Simulation summary

We ran DFT-r2SCAN on tetragonal Ca2HfS4 (No. 139) and found that its volume is 24.4 Å³/atom.
We ran HSE06+D3(BJ) on orthorhombic F6NO2Pt (No. 65) (external pressure of 1 GPa) and found that its volume is 12.9 Å³/atom.
We ran DFT-HSE06 on orthorhombic germanium oxide (No. 33) (+0.5% strain applied along the [100] axis) and found that its volume is 16.2 Å³/atom. In the lab, unstrained GeO2 (P42/mnm) shows a volume of 9.20 Å³/atom (diffraction).
We ran HSE06+D3(BJ) on monoclinic Nb3S8W (No. 12) and found that its volume is 17.3 Å³/atom.
When orthorhombic barium fluorozirconate (No. 67) (+1.5% equibiaxial strain in (001)) is calculated with mBEEF, the volume is 15.5 Å³/atom. In the lab, unstrained BaZrF6 (Cmme) shows a volume of 15.02 Å³/atom (293 K, diffraction).
When trigonal Hf3S6Se4Zr2 (No. 156) (external pressure of 0.5 GPa) is calculated with HSE06+D3(BJ), the volume is 22.0 Å³/atom.
When tetragonal AuCu5In2 (No. 139) is calculated with PBEsol+D3(BJ), the volume is 13.8 Å³/atom.
We ran DFT-r2SCAN on Ir5Ni (P4/mmm) and found that its volume is 13.6 Å³/atom.
We ran DFT-PBEsol on MgCdGe2As4 (I-4) (at 2 GPa) and found that its volume is 24.0 Å³/atom.
We ran DFT-HSE06 on tetragonal FeNi2Ta (No. 139) and found that its volume is 12.7 Å³/atom.
We ran PET-MAD-S 1.6 (machine-learned potential) on LiAsF6 (C2/m) and found that its volume is 12.2 Å³/atom.
We ran r2SCAN+SOC on Hf2Si (I4/mcm) and found that its volume is 18.5 Å³/atom.
When monoclinic Au2GePd2Si3Sr2 (No. 5) is calculated with GAM, the volume is 19.8 Å³/atom.
We ran DFT-HSE06 on orthorhombic As5B2In3 (No. 44) and found that its volume is 21.5 Å³/atom.
We ran SevenNet-0+D3(BJ) (machine-learned potential) on orthorhombic lithium metastannate (No. 65) and found that its volume is 10.4 Å³/atom.
We ran DFT-r2SCAN on orthorhombic AlGa2NP2 (No. 44) (-3% equibiaxial strain in (001)) and found that its volume is 16.2 Å³/atom.
When KNaCu2Te2 (P-3m1) is calculated with DFT-PBEsol, the volume is 25.6 Å³/atom.
When hexagonal Ag3Mg3Zn2 (No. 189) is calculated with AM05, the volume is 17.5 Å³/atom.
We ran PET-OMat-S+D3(BJ) (machine-learned potential) on cubic Br2CsK (No. 225) and found that its volume is 35.9 Å³/atom.
When trigonal Au2InPdSb (No. 156) is calculated with DFT-HSE06, the volume is 21.7 Å³/atom.
When alpha-stannous sulfide (-0.75% strain applied along the [010] axis) is calculated with DFT-HSE06, the volume is 25.3 Å³/atom. Measurements on unstrained SnS (Pnma) find a volume of 24.31 Å³/atom (diffraction).
We ran r2SCAN+SOC on tetragonal InPt3 (No. 139) and found that its volume is 16.2 Å³/atom. In experiments on InPt3 (Pm-3m), the volume is 15.86 Å³/atom (diffraction).
When trigonal Ga4In2P3Sb3 (No. 156) is calculated with PET-OMAD-S (machine-learned potential), the volume is 25.9 Å³/atom.
When monoclinic BrGeI (No. 12) is calculated with rVV10, the volume is 33.5 Å³/atom.